formula & symmetry & functional & result & observed \\
\hline
CaFe$_{5}$O$_{7}$ & P2$_{1}$/m & r²SCAN+U & largest spin moment within a sphere 3.96 μB; mean spin splitting in the top 1 eV of filled states 0.000 eV; mean spin splitting in the bottom 1 eV of empty states 0.00 eV; best other order less best altermagnet 10 meV per magnetic atom & - \\
RaMn(CO$_{3}$)F$_{2}$ & P6$_{3}$/m & r²SCAN+U & largest spin moment within a sphere 4.15 μB & - \\
CsCoInF$_{6}$ & Imma & r²SCAN+U & largest spin moment within a sphere 2.62 μB; mean spin splitting in the top 1 eV of filled states 0.003 eV; mean spin splitting in the bottom 1 eV of empty states 0.019 eV; best other order less best altermagnet 0.2 meV per magnetic atom & - \\
CrZr3Se8 & R-3m & r²SCAN+rVV10 & largest spin moment within a sphere 2.83 μB & - \\
CaFe$_{4}$Sb$_{12}$ skutterudite & - & r²SCAN & largest spin moment within a sphere 1.45 μB; best other order less best altermagnet -20 meV per magnetic atom & - \\
Sc$_{3}$MgFe & Pmma & r²SCAN & largest spin moment within a sphere 2.12 μB; mean spin splitting in the top 1 eV of filled states 0.042 eV; mean spin splitting in the bottom 1 eV of empty states 0.040 eV; largest spin polarisation of a current 8 %; best other order less best altermagnet 9.8 meV per magnetic atom & - \\
MnTi(PO$_{4}$)$_{2}$ & P2$_{1}$/m & r²SCAN+U & largest spin moment within a sphere 4.13 μB & - \\
calcite-type iron(III) borate & R$\bar{3}$c & r²SCAN+U & largest spin moment within a sphere 4.05 μB; mean spin splitting in the top 1 eV of filled states 0.057 eV; mean spin splitting in the bottom 1 eV of empty states 0.009 eV; best other order less best altermagnet 38 meV per magnetic atom & ordered moment = 4.7 μB (for Fe, at 77 K) \\
alpha-cupric iodate & - & r²SCAN & largest spin moment within a sphere 0.69 μB; best other order less best altermagnet -1.7 meV per magnetic atom & - \\
FrF$_{2}$ & I4/mmm & r²SCAN & largest spin moment within a sphere 0.47 μB & - \\
MnGaAlSe$_{4}$ & I$\bar{4}$ & r²SCAN+rVV10 & largest spin moment within a sphere 4.29 μB & - \\
ScFe$_{4}$Zn$_{8}$ & I4/mmm & r²SCAN & largest spin moment within a sphere 2.63 μB; mean spin splitting in the top 1 eV of filled states 0.095 eV; mean spin splitting in the bottom 1 eV of empty states 0.092 eV; largest spin polarisation of a current 8 %; best other order less best altermagnet 12 meV per magnetic atom & - \\
Mg$_{3}$MnS$_{4}$ & P$\bar{4}$3m & r²SCAN & largest spin moment within a sphere 4.24 μB & - \\
GaTiI4 & C2/m & r²SCAN+U+rVV10 & largest spin moment within a sphere 1.05 μB & - \\
K$_{3}$ReF$_{8}$ & P6$_{3}$mc & r²SCAN & largest spin moment within a sphere 0.96 μB; mean spin splitting in the top 1 eV of filled states 0.000 eV; mean spin splitting in the bottom 1 eV of empty states 0.00 eV; best other order less best altermagnet 0.1 meV per magnetic atom & - \\
Ca$_{2}$MnInO$_{5}$ & P2$_{1}$ & r²SCAN+U & largest spin moment within a sphere 3.22 μB; best other order less best altermagnet -37 meV per magnetic atom & - \\